{"formula": "rhombohedral ordered PbSe0.5S0.5", "sg": "R-3m", "xc": "DFT-HSE06", "theoretical band gap [eV]": 0.76, "measured": "PbSe0.5S0.5 (alloy, Fm-3m): band gap 0.33 eV (300 K)"}
{"formula": "orthorhombic PbGa2O4", "sg": "Ama2", "xc": "DFT-HSE06", "theoretical Eg (direct) [eV]": 4.80}
{"formula": "cubic Co3Al2Si3O12", "sg": "Ia-3d", "xc": "r²SCAN+U+rVV10", "ΔHf [eV atom⁻¹]": -2.63}
{"formula": "triclinic Rb2Sb2Te5", "sg": "P-1", "xc": "G0W0 with the Wannier-Mott model (from r²SCAN)", "remark": "estimated for the indirect exciton, with the direct one at 1.07 eV, and with the binding by the Wannier-Mott model", "theoretical G0W0+BSE optical gap [eV]": 0.81}
{"formula": "Co2PS3", "sg": "P21", "xc": "r²SCAN+DMFT at 600 K with a fixed double counting, paramagnetic", "band gap of the paramagnetic state from DMFT [eV]": 0.0, "largest unscreened (instantaneous) local moment along one axis within DMFT [μ_B]": 1.39, "largest long-lived local moment along one axis in paramagnetic DMFT [μ_B]": 0.59}
{"formula": "hexagonal Sc3GeN2", "sg": "P6_3/mmc", "xc": "r²SCAN+rVV10", "crystal density [g/cm3]": 4.70, "E_hull (compound itself excluded from the hull) [meV per atom]": 47, "E_coh per atom [eV atom⁻¹]": 6.14, "electronic density of states at the Fermi level N(EF) [per eV per atom]": 0.18}
{"formula": "half-Heusler YNiBi", "sg": "F-43m", "xc": "r²SCAN+rVV10", "V/N [Å3/atom]": 22.1}
{"formula": "tetragonal AgCuZnGeTe4", "sg": "I-4", "case": "(112) facet", "xc": "r²SCAN+rVV10", "surface energy [J/m²]": 0.48}
{"formula": "orthorhombic ScInTe3", "sg": "Cmc2_1", "xc": "DFT-HSE06", "theoretical band gap [eV]": 1.06}
{"formula": "tetragonal AcAgBi2", "sg": "P4/nmm", "case": "(103) facet", "xc": "r²SCAN+rVV10", "surface energy [J/m²]": 0.85}
{"formula": "BaGdSb", "sg": "I4/mmm", "xc": "DFT-r2SCAN", "bulk elastic modulus [GPa]": 37}
{"formula": "rhombohedral Sc3Fe7B2", "sg": "R-3m", "case": "u: 5.6, double counting: fixed, bands: pbesol, kelvin: 600", "xc": "PBEsol+DMFT at 600 K with U = 5.6 eV and a fixed double counting, paramagnetic", "band gap of the paramagnetic state from DMFT [eV]": 0.0, "ratio of the DMFT effective mass to the band mass": 2.15, "DMFT Sommerfeld coefficient Cel/T per formula unit [mJ/(mol K²)]": 119.1, "largest long-lived local moment along one axis in paramagnetic DMFT [μ_B]": 0.99, "largest unscreened (instantaneous) local moment along one axis within DMFT [μ_B]": 2.06}
{"formula": "monoclinic LaGaSe2", "sg": "Pm", "xc": "DFT-HSE06", "theoretical Eg (direct) [eV]": 1.72}
{"formula": "monoclinic CuCdGaS3", "sg": "Cm", "xc": "HSE06, with r²SCAN's spin-orbit correction", "theoretical band-gap energy (Eg) in the PV cell [eV]": 1.46}
{"formula": "HfCuSi", "sg": "Pnma", "xc": "DFT-r2SCAN", "bulk elastic modulus [GPa]": 165}
{"formula": "orthorhombic Tb4ZnSi3", "sg": "Pmm2", "xc": "the RPA on the bulk modulus (on r²SCAN's orbitals)", "bulk modulus in the random-phase approximation [GPa]": 88}
{"formula": "In2SiTe", "sg": "I-42d", "xc": "the relaxation of a second structure type (r²SCAN)", "theoretical change in the Kohn–Sham gap on adopting the α-NaFeO2 structure type [eV]": -0.79, "V(α-NaFeO2 type)/V(original phase) − 1 [%]": -19.8}
{"formula": "tetragonal Te", "sg": "I422", "xc": "DFT-HSE06", "theoretical band gap [eV]": 1.49, "measured": "Te (P3221): band gap 0.32 eV"}
{"formula": "rhombohedral Mn3WO6", "sg": "R-3", "xc": "r²SCAN+U", "remark": "the magnetic order is undecided", "magnetic moment [μB/atom]": 0.50}
{"formula": "tetragonal ordered MgTe0.5S0.5", "sg": "I-42d", "xc": "r²SCAN+rVV10", "crystal density [g/cm3]": 3.16, "E_hull (compound itself excluded from the hull) [meV per atom]": 55, "E_coh per atom [eV atom⁻¹]": 3.61}
{"formula": "cubic perovskite BaSnO3", "case": "(210) facet", "xc": "r²SCAN+rVV10", "surface energy [J/m²]": 1.66}
{"formula": "CaMo2O4", "sg": "Fd-3m", "case": "(111) surface", "xc": "r²SCAN+U", "surface energy [J/m²]": 1.61}
{"formula": "SiF4", "sg": "I-43m", "xc": "diffusion Monte Carlo on cohesion (with LDA's fixed nodes, against r²SCAN+rVV10)", "DMC correction to the cohesive energy [eV atom⁻¹]": -0.01}
{"formula": "orthorhombic Ag3PS4", "sg": "Pmn2_1", "xc": "DD-RSH-CAM with spin-orbit coupling", "theoretical band gap [eV]": 2.67, "measured": "optical gap 2.43 eV (at room temperature, by diffuse reflectance)"}
{"formula": "monoclinic BiInS2", "sg": "P2_1/m", "xc": "DFT-HSE06", "theoretical Eg (direct) [eV]": 0.22}
{"formula": "NiAs-type TiAs", "case": "(10-10) facet", "xc": "r²SCAN+rVV10", "E_vac − EF [eV]": 4.75}
{"formula": "orthorhombic YCu4Al", "sg": "Cmmm", "case": "(100) facet", "xc": "DFT-r2SCAN", "E_vac − EF [eV]": 4.08}
{"formula": "cubic CdS", "sg": "F-43m", "xc": "r²SCAN+rVV10", "bulk elastic modulus [GPa]": 63, "measured": "CdS (P63mc): bulk modulus 61.5 GPa"}
{"formula": "Co4Pd3", "sg": "I4/mmm", "case": "(107) surface", "xc": "DFT-r2SCAN", "E_vac − EF [eV]": 4.82}
{"formula": "monoclinic Na2H2P2O7·6H2O", "sg": "C2/c", "case": "(110) facet", "xc": "r²SCAN+rVV10", "surface energy [J/m²]": 0.43}
{"formula": "hexagonal Y2FeRh3", "sg": "P6_3/mmc", "xc": "DFT-r2SCAN", "largest atom-resolved magnetic moment [μ_B]": 3.21, "saturation magnetisation μ_0M_s [T]": 0.00, "abs(P(EF)) [%]": 0.00, "E(lowest non-FM order) − E(FM) [meV per magnetic atom]": -35.3}
{"formula": "orthorhombic La3InO6", "sg": "Cmc2_1", "xc": "DFT-HSE06", "theoretical Eg (direct) [eV]": 4.41}